First-principles data

* Ge5SnS5Te (P3m1), -3.6% biaxial strain in the (0001) plane: r2SCAN+rVV10 (remark: doubtful: it relaxed to a cell whose proportions differ from the given one's by over 8%; without LO-TO splitting) highest optical phonon frequency at Γ 363 cm⁻¹
* CdZnGeO4 (Pmc21): DFT (PBEsol) lowest zone-center optical phonon frequency (negative if imaginary) -72.02 cm⁻¹
* rhombohedral MnCd$_{3}$Se$_{4}$ (#160): HSE12s (remark: not the ground state) incompressibility 51 GPa
* monoclinic BiTl$_{2}$Ag$_{3}$O$_{6}$ (#12), (100)-plane biaxial strain: +0.8%: HSE06 hybrid DFT calculated minimum direct band gap 2.463 eV, E$_{strain}$ 0.716 meV atom⁻¹, mean in-plane stress σ$_{∥}$ (positive = tensile) 0.855 GPa
* tetragonal AgMnSc$_{2}$C (#123), ε_[001] = +1.5%, uniaxial: MACE-MPA-0 (machine-learned potential) V/N 16.0 A^3/atom
* NaTlSeTe (I212121): r2SCAN meta-GGA aggregate shear-wave velocity V$_{S}$ 1.077 km s⁻¹, Debye temperature (elastic) 110.0 K
* tetragonal Al$_{3}$CuNiIr (#99): HSE12 incompressibility 179 GPa
* Mg4LaAg (P4/mmm), on the lattice of Mg4ScAg: r2SCAN meta-GGA electronic density of states near the Fermi level (within about 0.2 eV) 0.511 states/eV per atom
* orthorhombic PbAg$_{2}$SrGe (#44): PET-OMat-S (machine-learned potential) VRH shear modulus G 18.69 GPa, Young's modulus E in the Hill approximation 49.28 GPa, ν$_{H}$ 0.319, longitudinal acoustic velocity (polycrystalline average) 3.031 km s⁻¹, aggregate shear-wave velocity V$_{S}$ 1.563 km s⁻¹, Debye temperature (elastic) 177.4 K
* rhombohedral OsPbF$_{6}$ (#148): MACE-MPA-0 (machine-learned potential) incompressibility 11 GPa
* TiO (P-6m2): DFT (PBEsol) V/N 9.4 A^3/atom; vs measured: TiO (Fm-3m): volume = 9.89 Å³/atom (diffraction)
* CaZrP2O8 (C2/m), on the lattice of SrZrP2O8: DFT-LDA calculated bandgap energy 3.68 eV
* tetragonal WHf$_{2}$Sb (#123): r2SCAN meta-GGA V/N 19.8 A^3/atom
* rhombohedral Pb$_{2}$Ge$_{2}$STe$_{3}$ (#160): r2SCAN meta-GGA V/N 29.7 A^3/atom
* orthorhombic SnCsH (#40): PET-OMAD-S (machine-learned potential) heat of formation -0.25 eV/atom
* monoclinic Ag$_{2}$La$_{2}$O$_{5}$ (#12), (100)-plane biaxial strain: -1.5%: r2SCAN+D4 V/N 14.8 A^3/atom